Simulation summary

With PBEsol, we obtain for Al3IrRu4Ti2 [P4mm, tetragonal] an electrical resistivity at 300 K of 15 micro-ohm cm.
Calculations on MgLaNi2As2 [P-3m1] with PBEsol yield an electrical resistivity at 300 K of 36 micro-ohm cm.
Calculations on AuNRhSr2 [P4/mmm, tetragonal] with PBEsol yield an electrical resistivity at 300 K of 7 micro-ohm cm.
Calculations on SnTi2Zn2 [Cmmm, orthorhombic] (lattice parameters set to Sc2Zn2Sn values) with r²SCAN yield an electrical resistivity at 300 K of 112 micro-ohm cm.
With r²SCAN, we obtain for LaRu [Pm-3m, cubic] an electrical resistivity at 300 K of 20 micro-ohm cm.
Calculations on C2InPdTi4 [P-6m2, hexagonal] (lattice parameters set to Ti4CuInC2 values) with PBEsol yield an electrical resistivity at 300 K of 53 micro-ohm cm.
With r²SCAN, we obtain for B2CLuNi2 [I4/mmm, tetragonal] (+1.5% strain along [001], no Poisson relaxation) an electrical resistivity at 300 K of 48 micro-ohm cm. As measured, unstrained B2CLuNi2 (I4/mmm) has a resistivity of 36 μΩ cm (single crystal, 300 K, dc transport).
Calculations on Ag3Ca2 [Immm, orthorhombic] with r²SCAN yield an electrical resistivity at 300 K of 10 micro-ohm cm.
With r²SCAN, we obtain for Cu5Pt [P-62m, hexagonal] an electrical resistivity at 300 K of 4 micro-ohm cm.
Calculations on V4C3 [C2/m] with r²SCAN yield an electrical resistivity at 300 K of 25 micro-ohm cm.
Calculations on ZrHf3Al2C2 [P3m1] (on the lattice of ZrNb3Al2C2) with PBEsol yield an electrical resistivity at 300 K of 16 micro-ohm cm.
With r²SCAN, we obtain for B2Ti3 [P4/mbm, tetragonal] (lattice parameters set to V3B2 values) an electrical resistivity at 300 K of 35 micro-ohm cm.